DFT results

With PET-MAD-S 1.6 (machine-learned potential), we obtain for Hf$_2$MoWO$_{10}$ (space group Cm, no. 8) (remark: doubtful: the cell and its end members may not have kept one structure) an enthalpy of mixing ΔH$_{mix}$ from the Pm end members HfWO$_5$ and HfMoO$_5$ of 2.901 meV per atom.

With PW91, we obtain for Nb substituting for Ti in TiTaAlC (space group P-3m1) (25% Nb) a density of electronic states g(E) within roughly 0.4 eV on either side of the Fermi level of 0.330 states/eV per atom.

Calculations on the (11$\bar{2}$0) surface of Ga$_2$AlBAs$_4$ (space group P3m1, no. 156) (5.8 Å film) with PBE+D3(BJ) yield a calculated bandgap energy of 0.2 eV.

With PBE+D3(BJ), we obtain for a 2D sheet of Ta$_2$Se$_5$ (space group Pmmn, no. 59) (1 layer) an orientationally averaged effective hole mass (harmonic average) of 0.398 m_e.

Calculations on the (10$\bar{1}$0) surface of Pb$_6$S$_5$Se (space group P$\bar{3}$m1, no. 164) (3.6 Å film) with PET-OMat-S (machine-learned potential) yield a surface energy of 0.4 J m⁻².

With MACE-MPA-0 (machine-learned potential), we obtain for CsKAg$_2$O$_2$ (space group Immm, no. 71) a volume per atom of 26 A^3/atom.

Calculations on wurtzite InN (space group P63mc) with r²SCAN (remark: doubtful: the gap is so narrow that the bands may be crossed or inverted) yield a calculated bandgap energy of 0.1 eV. Experiment gives it a band gap of 0.67 eV (direct).

Calculations on SnSi$_3$Ge$_4$ (space group P$\bar{4}$m2, no. 115) with HSE06@PBE yield a calculated largest eigenvalue gap in the neighborhood of the Fermi level of 0.789 eV and a calculated electronic gap between occupied and empty levels of 0.789 eV.

Calculations on the (100) surface of B19 WIr (space group Pmma) (13.3 Å film) with LDA (remark: doubtful: it includes the strain energy of another functional's geometry) yield a surface energy of 3.5 J m⁻².

Calculations on O$_{i}^{×}$ in B2 CoAl (space group Pm$\bar{3}$m, no. 221) (32-atom cell, Co-rich) with GGA-PBE (remark: doubtful) yield a ΔE$_f$ of 0.2 eV.

Calculations on the (010) surface of HfV$_3$ (space group Cmmm, no. 65) (9.2 Å film) with GGA-PBEsol yield a mean distance to the closest neighbouring atom of 2.546 Å, a slab thickness between the outermost nuclei of 7.610 Å and a minimum distance between any two atoms of 2.446 Å.

With LDA, we obtain for the (100) surface of HfO2 (space group Pca21) (13.2 Å film) an EA of 3.3 eV. When HfO2 (phase not stated) is measured, the electron affinity is 2.5 eV.

With MS2, we obtain for the (110) surface of NbP (space group I4$_1$md, no. 109) (5.9 Å film) (remark: doubtful: it includes the strain energy of another functional's geometry) a surface energy of 2.4 J m⁻².

With GGA-PBE, we obtain for TiSiC$_2$ (space group P6$_3$mc, no. 186) a volume per atom of 12 A^3/atom.

With GGA-PBEsol, we obtain for a (001) film of Ta3N5 (about 10 Å thick) an EA of 3.6 eV.

With HSE03, we obtain for the (110) surface of zincblende AlP (space group F$\bar{4}$3m, no. 216) (13.5 Å film) a calculated bandgap energy of 1.6 eV. Measurements on bulk AlP (F-43m) find a band gap of 2.45 eV (300 K, indirect absorption edge).